First-principles data

Q: What does LDA give for CuKS3Zr in Cmcm ((100) in-plane biaxial strain of +1%)?
A: The volume is 20.1 Å³ per atom.

Q: What does PET-OMat-S (machine-learned potential) give for C3Hf2Si in Cm (remark: without LO-TO splitting)?
A: The highest zone-center phonon frequency is 972 cm⁻¹.

Task: estimate the r2SCAN+rVV10 result for Ba4FeNiO8 in Pc.
Answer: net magnetic moment 0.43 μB per atom

Q: What does PBEsol give for AsSbSr3 in Pm-3m?
A: The formation energy is -0.86 eV per atom.

Q: What does PW91 give for α-lithium nitride ((10-10) in-plane biaxial strain of -1.5%)?
A: The computed smallest direct gap is 1.453 eV.

Task: estimate the GFN1-xTB (tight binding) result for 3C-silicon carbide in F-43m (ε_biax = +1.5% in the (001) plane, all other strains zero) (remark: without LO-TO splitting).
Answer: highest zone-center phonon frequency 656 cm⁻¹
Measurements on unstrained SiC (3C (zinc blende), F-43m) find a highest zone-centre phonon of 797.5 cm⁻¹ (292 K, FTIR reflectance).

Q: What does PBE give for LiZr2NiIn in Cmmm?
A: The volume is 18.5 Å³ per atom.

Q: What does SevenNet-0 (machine-learned potential) give for Ga2PSb in P3m1 (+1% biaxial strain in the (0001) plane)?
A: The volume is 25.2 Å³ per atom.

Task: estimate the r2SCAN result for As2In3Sb in P3m1.
Answer: volume 30.5 Å³ per atom

Task: estimate the r2SCAN result for RuVO4 in Cmmm (at 5 GPa).
Answer: density of states within about 0.2 eV of the Fermi level 0.581 states/eV per atom

Task: estimate the rev-vdW-DF2 result for HfSi4Ta2Ti in Pmm2 (remark: doubtful: the cell isn't fully relaxed).
Answer: density of states within about 0.2 eV of the Fermi level 0.503 states/eV per atom

Task: estimate the PET-OMat-S (machine-learned potential) result for Al2FeLa3O9 in P4/mmm (uniaxially strained by +1% along [001]).
Answer: energy relative to the unstrained cell 0.791 meV/atom and uniaxial stress, positive in tension 2.324 GPa

Task: estimate the PET-OMat-S (machine-learned potential) result for austenite (iron) (remark: not the ground state).
Answer: bulk modulus 106 GPa
As measured, Fe (Fm-3m) has a bulk modulus of 127 GPa (fcc, zero-pressure term of linear pressure fit, synchrotron X-ray diffraction).

Q: What does PBE give for AlN4ScY2 in Pmm2?
A: The density is 4.366 g/cm³, the mean distance to the nearest neighbour is 2.103 Å, the lattice constant a is 3.678 Å, the lattice constant b is 4.754 Å, the lattice constant c is 6.651 Å and the mean distance from the Sc site to its 3 nearest neighbours is 2.099 Å.

Q: What does HSEsol give for K2NiF4-type strontium orthotitanate?
A: The computed band gap is 3.45 eV.
As measured, Sr2TiO4 (I4/mmm) has a band gap of 3.52 eV (powder, 295 K, diffuse reflectance).

Task: estimate the SevenNet-l3i5 (machine-learned potential) result for VNiSi in F-43m (+1.12% shear strain between [001] and [110]).
Answer: energy relative to the unstrained cell 0.318 meV/atom and shear stress 0.666 GPa